Computed values

Al3Sb2As (P3m1) by DFT (PBE) => a 4.288 Å, cell length c 10.49 Å
molybdenum phosphide (P3m1), As on the P site, 1 out of 18 by DFT (PBEsol) => a 3.216 Å, cell length c 3.183 Å, average distance from the dopant site to its 6 nearest neighbors 2.493 Å, atomic volume change ΔΩ/Ω_0 0.665 %
BiSb3Se3Te3 (Cm) by PBE+D3(BJ) => a 7.232 Å, length of lattice vector b 4.178 Å, cell length c 19.57 Å
C15 HfZn2 by DFT (PBEsol) => a 7.234 Å [experimental value: a = 7.32 Å (experimental value quoted from Drašner and Blažina)]
trigonal tellurium by DFT (PBE) => a 4.497 Å, cell length c 5.942 Å, D_calc 6.109 g/cm3, average nearest-neighbor distance 2.884 Å, minimum interatomic distance 2.884 Å [experimental value: a = 4.45, c = 5.91 Å (298 K), density 6.25 g/cm³ (metallic, 293 K)]
Ru3CoNi4 (P2/m), Rh substituting for Ni (next to 4 Ni and 8 Ru), 1 in 16 by DFT (PBEsol) => a 4.449 Å, length of lattice vector b 2.535 Å, cell length c 8.429 Å, average distance from the dopant site to its 12 nearest neighbors 2.583 Å, atomic volume change ΔΩ/Ω_0 1.034 %
ordered Sn0.25Si0.75C (Amm2) by DFT (PBEsol) => a 3.199 Å, length of lattice vector b 6.418 Å, cell length c 9.073 Å
A15 V3Si (Pm-3n) by DFT (r2SCAN) => a 4.682 Å [experimental value: a = 4.71 Å (A15, Cr3Si type)]